DFT results

## ordered Zr0.5Ti0.5O2 (space group C2/m, no. 12), (110) surface plane, 3.7 Å film
r²SCAN+D3(BJ) results
E_vac − E_CBM: 3.41 eV

## Fe2CoNiB4 (space group Pm), Ga substituting for Fe (site 2 of 2), 12.5% Ga
DFT (PBE) results
DOS within ~0.4 eV of EF: 0.474 states/eV per atom
spin polarization ratio near the Fermi energy: -7.07 %
net magnetic moment of the simulation cell (spin only): 1.076 μB
maximum local spin moment: 0.588 μB

## Ag2CdSn (space group P2_1/m, no. 11)
PET-MAD-S 1.6 (machine-learned potential) results
heat of formation: 0.03 eV atom⁻¹

## KCdCl3 (space group Pnma), (010) surface, 8.1 Å film
DFT (PBE) results
computed minimum direct energy gap: 3.658 eV

## NiAs-type BiNi, (10-10) surface plane, 7.1 Å film
DFT (PBEsol) results
DOS within ~0.2 eV of EF: 0.930 states/eV per atom

## CGeOSSi (space group Cc, no. 9)
LAK results
remark: doubtful
directionally averaged hole effective mass (harmonic mean): 2.540 mₑ

## TiCuAl (space group P3m1), (11-20) surface, 5.6 Å film
DFT (PBE) results
surface energy σ: 1.37 J/m²

## InYAl2N4 (space group P3m1), (11-20) surface, 5.1 Å film
MACE-MPA-0 (machine-learned potential) results
surface energy σ: 1.10 J/m²

## ordered Si0.875Ge0.125 (space group P-43m, no. 215)
DFT (PBE) results
computed widest gap in the density of states around EF: 0.420 eV
computed energy gap between occupied and unoccupied states: 0.420 eV

## galena (PbS) (space group Fm-3m), (001) surface, 11.8 Å film
MACE-MPA-0 (machine-learned potential) results
surface energy σ: 0.14 J/m²

## Cs4F12PbSn3 (space group Im-3m, no. 229)
DFT (PBEsol) results
atomic volume: 21.2 Å3/atom

## Ba3NbO8Ta (space group R3m, no. 160)
HSE06@PBE results
computed band gap Eg: 6.14 eV

## δ-GaSe (space group P6_3mc, no. 186), 2D sheet, 1 layer
PBE0@PBE results
computed minimum direct energy gap: 3.651 eV
expt.: GaSe (P63mc): band gap = 2.3 eV (film, 3 layers, 77 K, scanning tunnelling spectroscopy)

## ordered Al0.5Ga0.5BP2 (space group P-42m, no. 111)
DFT (PBEsol) results
effective mass of electrons: 0.33 mₑ

## 2H-MoS2 (space group P63/mmc), neutral Mo vacancy, 24-atom cell
rVV10 results
remark: doubtful: the moment doesn't fit the electron count, so bands are partly filled on this k-mesh
net magnetic moment of the simulation cell (spin only): 1.861 μB
maximum local spin moment: 0.208 μB

## MgPbSeTe (space group R3m, no. 160)
HSE06 hybrid DFT results
computed band gap Eg: 1.01 eV